Formula; Space group; System; experiment; Functional; Remark; Result
Y2Zn3; Cmcm; -; -; r2SCAN meta-GGA; the magnetic order is undecided; "highest magnetic moment on any atom 0.16 μ_B; J_s 0.05 T; magnitude of the spin polarisation P at the Fermi energy 21 %; ferromagnetic stabilization energy relative to the lowest competing magnetic order 3 meV per magnetic atom"
Hg2CdTe2Se; Cmc21; -; -; r2SCAN+rVV10; -; "crystal elongation from the Wulff construction 1.49; ECS flatness 1.14; dominant facet family's share of the equilibrium crystal shape (ECS) area 40 %; average surface energy of the equilibrium crystal shape 0.29 J/m2; 5 nm particle formation energy -0.233 eV/atom; sphericity of the equilibrium crystal shape 0.90"
In4GeSe4; Pa-3; H interstitial defect; -; r2SCAN, against HSE06's band edges; -; formation energy of H_i⁺ at the VBM 0.21 eV
AgMg2GaSe4; I-42m; -; -; G0W0@r2SCAN; -; calculated E_g^QP (G₀W₀) 2.95 eV
Ti2N; P4/mmm; -; Ti2N (I41/amd): volume 12.58 Å³/atom (diffraction); r2SCAN meta-GGA; -; volume per atom 12.3 Å^3/atom
MgGa16Sn8O40; Pm; spin-unpolarized; -; r2SCAN meta-GGA; -; E_form -1.91 eV/atom
Y6In2O; Fm-3m; -; -; DFT (PBEsol); -; E_form -0.96 eV/atom
Pd6Al(10-10) slab; R-3m; -; -; r2SCAN+rVV10; -; workfunction 4.96 eV
Ta3MoCo2; Fmm2; -; -; r2SCAN meta-GGA; -; net magnetic moment μ 0.00 μB/atom
OsSbS; P21/c; -; band gap 1.2 eV (powder, 300 K, handbook value), density 10.35 g/cm³ (arsenopyrite type, 298 K, X-ray density); HSE06 hybrid DFT; -; "calculated smallest direct gap 2.10 eV; D_calc 10.40 g/cm^3; ΔE vs. competing phases -35 meV per atom"
ordered Mg0.5Zn0.5S; Pna21; -; -; NEVPT2; -; "position of the ⁴A_2(⁴F) → ⁴T_1(⁴F) band of Co²⁺ 0.798 eV; Co²⁺ ⁴A_2 → ⁴T_1(P) transition energy 2.34 eV"
Ca3TeO6(11-20) slab; R-3; -; -; HSE06, as a correction to r2SCAN+rVV10; "from the mean of two faces 0.8 eV apart; about 1.5 eV less on a face of like energy"; "HSE06 ionization potential 6.37 eV; depth of the HSE06 conduction band minimum below the vacuum level 1.30 eV"
NiRhTe4; C2/m; -; -; r2SCAN meta-GGA; -; net magnetic moment μ 0.00 μB/atom
chalcopyrite CuInSe2; I-42d; interstitial Na; -; a hydrogen-like model (on r2SCAN's band mass); a hydrogen-like estimate; "donor level below the CBM 0.00 eV; depth of the defect's deepest level from the nearer band edge 0.00 eV"
HgCd2SeS2; Imm2; -; -; HSE06 hybrid DFT; -; calculated E_gap 1.21 eV
fingerite (Cu11V6O26); -; -; -; r2SCAN+U; -; E_form -1.56 eV/atom
TiNiZn2; F-43m; -; -; r2SCAN meta-GGA; -; "G-modulus 54 GPa; modulus of elasticity 144 GPa"
Ti3Si2; P4/mbm; -; -; r2SCAN, from the elastic constants; -; "v_L (polycrystal) 8.30 km/s; transverse elastic wave velocity v_t of the polycrystalline material 5.05 km/s; θ_D from the elastic constants C_ij 668 K"
Pb4SnTeS4; R3m; -; -; HSE06 hybrid DFT; -; calculated E_gap 0.68 eV
iridarsenite (IrAs2); P21/c; -; optical gap 1.0 eV (298 K, approximate); HSE06 hybrid DFT; -; calculated E_gap 1.42 eV
Ag3BiSe4; P2/c; -; -; r2SCAN+rVV10; -; net magnetic moment μ 0.00 μB/atom
K2CuCl5; Pnma; (201) surface; -; r2SCAN+rVV10; perhaps lowered by a distortion; surface energy 0.31 J/m2
Ga2Si3O9; P63/mcm; -; -; r2SCAN meta-GGA; -; "D_calc 3.97 g/cm^3; ΔE vs. competing phases 270 meV per atom; cohesive energy of the solid 5.65 eV/atom"
Co3Be5(021) slab; Cmmm; spin-unpolarized; -; r2SCAN meta-GGA; -; surface energy 2.93 J/m2
SrAg2Se2; P-3m1; -; -; r2SCAN+rVV10; -; net magnetic moment μ 0.00 μB/atom
Pb2CoWO6; C2/m; -; -; r2SCAN+rVV10; -; "electron DOS mass 1.32 m_e; hole density-of-states effective mass 7.37 m_e; closest approach in energy of the next band to the lowest conduction band in the vicinity of the CBM 0.64 eV; electron effective mass in the lightest direction 1.15 m_e; m*_e along the heaviest axis 2.00 m_e; energy separation between the CBM and the opposite-spin conduction band edge 0.00 eV"
half-Heusler LiAlSi(110) slab; -; -; -; r2SCAN meta-GGA; on (110), next to Al, Li and Si; r2SCAN energy of H2 fragments coadsorbed on neighboring sites -0.24 eV
Hf3TiV8; Cm; (20-1) surface; -; the study of adsorption in HSE06+D4 (starting from r2SCAN's structures); -; H adsorption energy (HSE06+D4) -1.11 eV
BiPd2Te2(0001) slab; P63/mmc; -; -; RPA, on RPBE's structures; -; ΔE_H* (RPA) 0.63 eV
Lu7Y8CoO16(O2)8; Cm; -; -; r2SCAN meta-GGA; -; "D_calc 7.04 g/cm^3; ΔE vs. competing phases 66 meV per atom; cohesive energy of the solid 6.35 eV/atom"
SrRh2Ga2; Fddd; (100) surface; -; r2SCAN meta-GGA; -; surface energy 1.28 J/m2
Mn2FeGe5; P-4n2; dilute Nb solute; -; r2SCAN meta-GGA; -; "Nb solution energy E_sol -0.74 eV; E_sol(Nb) at the solubility limit 0.25 eV; change in supercell volume due to one Nb atom 18.6 Å³"